Calculated properties

Measurements on NbNi3 (Pmmn) find a formation enthalpy of -130 kJ/mol (give or take 0.049, by calorimetry). OFR2 predicts that NbNi3 (space group P2_1/m) (remark: doubtful: it includes the strain energy of another functional's geometry) has an energy of formation of -0.3 eV per atom.
DFT-PBEsol predicts that CoCu3Ni (space group Imm2) has an energy of formation of 0.1 eV per atom.
DFT-PBEsol gives Gd2MoO6 (space group I-42m) an energy of formation of -2.9 eV per atom.
MACE-MPA-0 (machine-learned potential) predicts that AsGaInP (space group Pmn2_1) has an energy of formation of -0.3 eV per atom.